Computed values

According to PBE, Cr2VTe4 (C2/m) has a theoretical E_g of 0.00 eV.
At the r2SCAN level, KCl3 (R-3m) shows a ρ_calc of 2.22 g cm⁻³ and a cohesive energy per atom of 2.34 eV/atom.
According to r2SCAN+rVV10, KGe3As3 (Pnma, #62) has a ρ_calc of 4.51 g cm⁻³, a decomposition energy ΔE_d (compound minus competing phases) of 13 meV/atom and a cohesive energy per atom of 3.43 eV/atom.
At the r2SCAN level, CoNiCs3O5 (P21/m, #11) shows a formation energy of -1.36 eV/atom.
In experiments on NaAsSe2 (Pc), the volume is 25.47 Å³/atom (100 K, diffraction). According to rev-vdW-DF2, NaAsSe2 (Cc, #9) has an atomic volume of 26.0 Å^3/atom.
At the r2SCAN level, PbInTi8 (P4/m, #83) shows an atomic volume of 18.2 Å^3/atom.
At the HSE06 level, BeCO3 (Cc, #9) shows a theoretical direct gap E_g^dir of 7.12 eV, a ρ_calc of 2.51 g cm⁻³ and a decomposition energy ΔE_d (compound minus competing phases) of 119 meV/atom.
In experiments on AlAsO4 (trigonal, P3121), the density is 3.25 g/cm³ (298 K). At the r2SCAN level, AlAsO4 (Cmmm, #65) shows a ρ_calc of 5.13 g cm⁻³ and a cohesive energy per atom of 5.14 eV/atom.